Calculated properties

At the r2SCAN+rVV10 level, SiAs2O5 (space group P-421m, no. 113) shows a calculated band gap of the free-standing monolayer of 4.67 eV.

At the r²SCAN level, Be4NaSbO7 (space group F-43m, no. 216) shows a cell volume per atom of 8.7 Å³ per atom. As measured, Be4NaSbO7 (P63mc) has a volume of 8.89 Å³/atom (diffraction).

According to r2SCAN+rVV10, BiAc2As (space group Fd-3m, no. 227) has a cell volume per atom of 36.5 Å³ per atom.

According to r²SCAN, TcY2O5 (space group C2/m, no. 12) has a cell volume per atom of 13.2 Å³ per atom.

At the an optimally tuned hybrid level, K2SiF6 (space group P-3m1, no. 164) shows a calculated bandgap of 13.50 eV. When K2SiF6 (Fm-3m) is measured, the optical gap is 9.6 eV (powder, 7.3 K, exciton peak in synchrotron VUV luminescence excitation spectrum).

At the HSEsol level, Ag2SrSe2 (space group I4/mmm, no. 139) shows a formation energy per atom of -0.95 eV per atom.

According to HSE06, PaCs3O4 (space group I-4m2, no. 119) has a calculated bandgap of 2.87 eV.

According to PBE, Ag5Mg7La6 (space group P-62m, no. 189) has a formation energy per atom of -0.24 eV per atom.

According to PBE, RuNbSi (space group Ima2, no. 46) has a cell volume per atom of 14.8 Å³ per atom.

According to PBE, CeRh4In3 (space group Cmmm) has a formation energy per atom of -0.52 eV per atom.

According to r²SCAN, Co9P4 (space group Pm-3m, no. 221) has a cell volume per atom of 10.9 Å³ per atom.

At the r2SCAN+U level, Co3F8 (space group Cmmm, no. 65) shows a calculated Eg^dir of 1.83 eV.

According to r²SCAN, Bi2Si2O7 (space group P-1, no. 2) has an ε∞ (r2SCAN) of 3.92.

According to PBE, Pt5PdTm2B2 (space group P4mm, no. 99) has a cell volume per atom of 15.8 Å³ per atom.

According to r2SCAN+D4, GaI3 (space group P21/c, no. 14) has a D_calc of 4.48 g/cm^3 and a signed distance to the hull of all other phases (positive above) of -119 meV atom⁻¹. As measured, it has a density of 4.5 g/cm³ (monoclinic, 298 K).

At the r2SCAN+rVV10 level, Ni3MnP (space group P4/nmm, no. 129) shows a D_calc of 7.65 g/cm^3, a signed distance to the hull of all other phases (positive above) of 118 meV atom⁻¹, a cohesive energy of the solid of 4.71 eV per atom and a DOS at EF of 1.06 per eV per atom.